Nb$_{5}$VSn$_{2}$ [P-4m2], no spin by GGA-PBE → atomic volume 18 Å³/atom
Cu2CoSiS4 [I-42m] by GGA-PBE → atomic volume 18 Å³/atom; vs experimental value: volume 17.87 Å³/atom (diffraction)
YAcPdSe$_{3}$ [Cmcm] by r²SCAN → atomic volume 25 Å³/atom
Ta$_{4}$Nb$_{2}$FeNi$_{2}$ [I4/mcm] by r²SCAN → atomic volume 15 Å³/atom
Ta3W5Ni4 [P4/mmm] by r²SCAN → atomic volume 15 Å³/atom
Cs$_{2}$Li$_{2}$HfTe$_{4}$ [C222] by r²SCAN+rVV10 → atomic volume 37 Å³/atom
Mn$_{7}$CrO$_{12}$ [C2/c] by r²SCAN+U → atomic volume 11 Å³/atom
EuIrSi$_{3}$ [I4mm] by GGA-PBE → atomic volume 18 Å³/atom
TiNbCl [P-3m1] by vdW-DF-cx → atomic volume 18 Å³/atom
Hf$_{4}$Co$_{3}$As$_{4}$ [P-43m], no spin by r²SCAN → atomic volume 17 Å³/atom
BaCaAlRuO$_{6}$ [P1] by r²SCAN → atomic volume 12 Å³/atom
GdYS$_{3}$ [Cmcm] by r²SCAN+rVV10 → atomic volume 23 Å³/atom